{"compound": "Mg3ZnSi2O8", "space_group": "R-3m", "system": "+2.4% biaxial strain in the (0001) plane, other dimensions held", "method": "DFT (PBE)", "m_e* [m₀]": 0.34}
{"compound": "C", "space_group": "Fd-3m", "system": "-1% biaxial strain in the (001) plane", "method": "GFN1-xTB (tight binding)", "lowest optical-branch frequency at the BZ center (negative for an imaginary mode) [cm^-1]": 1337}
{"compound": "PtCoNiSi₆", "space_group": "P3m1", "method": "DFT (r2SCAN)", "density of electronic states g(E) within roughly 0.2 eV on either side of the Fermi level [states/eV per atom]": 0.159}
{"compound": "GaAlO₃", "space_group": "R32", "method": "DFT (r2SCAN)", "remark": "doubtful", "harmonic average of the effective mass of holes over crystal directions [m₀]": 1.536}
{"compound": "SrCdZnAs₂", "space_group": "P3m1", "system": "biaxially strained by +2% in the (0001) plane", "method": "SevenNet-l3i5 (machine-learned potential)", "strain energy E_s [meV/atom]": 4.990, "average in-plane stress (tensile positive) [GPa]": 1.553}
{"compound": "β-Fe2PO5", "space_group": "I41/amd", "system": "at 2.5 GPa", "lab value": "Fe2PO5 (I41/amd) at ambient pressure: volume = 11.08 Å³/atom (293 K, diffraction)", "method": "SevenNet-l3i5 (machine-learned potential)", "atomic volume [Å³/atom]": 11.4}
{"compound": "Be₂C", "space_group": "Fm3̄m", "system": "uniaxial strain ∥ [111]: -1.5%", "method": "DFT (PBEsol)", "harmonic average of the effective mass of holes over crystal directions [m₀]": 0.296, "strain energy E_s [meV/atom]": 2.332, "uniaxial stress σ (positive in tension) [GPa]": -7.524}
{"compound": "SbSe₂", "space_group": "C2/c", "method": "DFT (PBEsol)", "atomic volume [Å³/atom]": 27.6}
{"compound": "LaSbFe2O6", "space_group": "R3", "method": "DFT (PBE)", "density of electronic states g(E) within roughly 0.2 eV on either side of the Fermi level [states/eV per atom]": 0.407, "degree of spin polarisation around E_F [%]": -99.92, "largest local magnetic moment (spin contribution) [μ_B]": 3.537}
{"compound": "Ni₂AlO₄", "space_group": "Fd3̄m", "method": "DFT (r2SCAN)", "net spin moment [μ_B/atom]": 0.43}
{"compound": "Cr₃NbN₄", "space_group": "P4/mmm", "method": "MACE-MPA-0 (machine-learned potential)", "remark": "without LO-TO splitting", "maximum zone-center phonon frequency (no LO-TO splitting) [cm^-1]": 467}
{"compound": "wurtzite HgSe", "space_group": "P63mc", "lab value": "HgSe (F-43m): volume = 28.15 Å³/atom (diffraction)", "method": "CHGNet 0.3.0 (machine-learned potential)", "atomic volume [Å³/atom]": 30.8}
{"compound": "BaSrCoO₃", "space_group": "C2/c", "method": "PBE+U", "a-axis lattice constant [angstrom]": 5.754, "unit-cell parameter b [angstrom]": 11.27, "length of lattice vector c [angstrom]": 12.28, "β (conventional cell) [°]": 92.70}
{"compound": "alpha-Fe", "lab value": "a = 2.86 Å, density = 7.874 g/cm³ (at STP)", "method": "DFT (PBE)", "a-axis lattice constant [angstrom]": 2.839, "density ρ [g/cm3]": 8.103, "mean distance to the closest neighbouring atom [angstrom]": 2.459}
{"compound": "PdPtGeSi", "space_group": "Pm", "method": "MACE-MPA-0 (machine-learned potential)", "remark": "without LO-TO splitting", "maximum zone-center phonon frequency (no LO-TO splitting) [cm^-1]": 332}
{"compound": "2H-Si₀.₅Ge₀.₅", "system": "+2.4% biaxial strain parallel to (112̄0), zero out-of-plane strain", "method": "GFN1-xTB (tight binding)", "strain energy E_s [meV/atom]": 13.84, "average in-plane stress (tensile positive) [GPa]": 3.702}